| crystal | space group | functional | remark | calculated electronic band gap [eV] | lab value |
|---|---|---|---|---|---|
| LiAgAl<sub>2</sub>S<sub>4</sub> | I-4 | HSE06 hybrid DFT | - | 3.9 | - |
| CaScGaO<sub>4</sub> | Pnma | HSE06 hybrid DFT | - | 5.3 | - |
| La<sub>5</sub>YSc<sub>4</sub>Al<sub>5</sub>SiO<sub>23</sub>N | C2 | HSE06 hybrid DFT | - | 3.7 | - |
| Cs<sub>8</sub>MnSn<sub>8</sub>I<sub>7</sub>O<sub>48</sub> | P312 | r2SCANh | - | 1.6 | - |
| Co19Ir5 | P-6m2 | r2SCAN meta-GGA | - | 0.0 | - |
| MoAs<sub>23</sub>Te<sub>12</sub>Se<sub>24</sub> | Pm | vdW-DF-cx | - | 0.0 | - |
| AgAl<sub>3</sub>P<sub>2</sub>S<sub>2</sub> | Pmc2<sub>1</sub> | HSE06 hybrid DFT | - | 3.0 | - |
| Ba<sub>2</sub>InO<sub>3</sub>Cl | P4/nmm | HSE06 hybrid DFT | - | 3.5 | - |
| RhNbO<sub>4</sub> | Cmmm | r2SCAN meta-GGA | - | 0.0 | - |
| WBSe3 | P-3m1 | an optimally tuned hybrid with spin-orbit coupling | - | 1.5 | - |
| TaSbO<sub>5</sub> | P2<sub>1</sub>/c | HSE06 hybrid DFT | - | 2.6 | - |
| MgNi<sub>8</sub>Zn<sub>10</sub>Ga<sub>2</sub>Ge<sub>3</sub> | Cm | HSE06 hybrid DFT | - | 0.0 | - |
| Na<sub>5</sub>TlCo<sub>2</sub>Hf<sub>2</sub>V<sub>6</sub>O<sub>24</sub> | C2 | r2SCAN meta-GGA | - | 1.4 | - |
| AcB3C3 | Pm-3n | HSEsol | - | 1.7 | - |
| Ca<sub>7</sub>Sb<sub>8</sub>O<sub>27</sub> | R3m | HSE06 hybrid DFT | - | 0.8 | - |
| cubic SrTiO<sub>3</sub> | - | DD-r2SCANH with spin-orbit coupling | - | 3.7 | band gap 3.2 eV (cubic perovskite) |
| CaCdIn4Se4S4 | F-43m | DD-r2SCANH with spin-orbit coupling | - | 2.0 | - |
| zircon-type LuVO<sub>4</sub> | I4<sub>1</sub>/amd | r2SCAN meta-GGA | - | 3.3 | band gap 3.87 eV (luminescence excitation spectra) |
| rutile GeO<sub>2</sub> | - | HSE06 hybrid DFT | - | 3.7 | band gap 4.68 eV (rutile) |
| Mg<sub>7</sub>Zn<sub>5</sub>O<sub>12</sub> | P4/mmm | r2SCAN meta-GGA | - | 2.6 | - |
| Si16S31 | P1 | r2SCAN+rVV10 | - | 2.5 | - |
| Au<sub>7</sub>GeTcSb<sub>7</sub>F<sub>48</sub> | P1 | HSE06 hybrid DFT | - | 2.6 | - |
| double perovskite Y<sub>2</sub>CoMnO<sub>6</sub> | - | HSE06 hybrid DFT | - | 2.9 | - |
| Pm<sub>2</sub>Zr<sub>2</sub>O<sub>7</sub> pyrochlore | - | HSE06 hybrid DFT | 4f levels left out | 5.0 | - |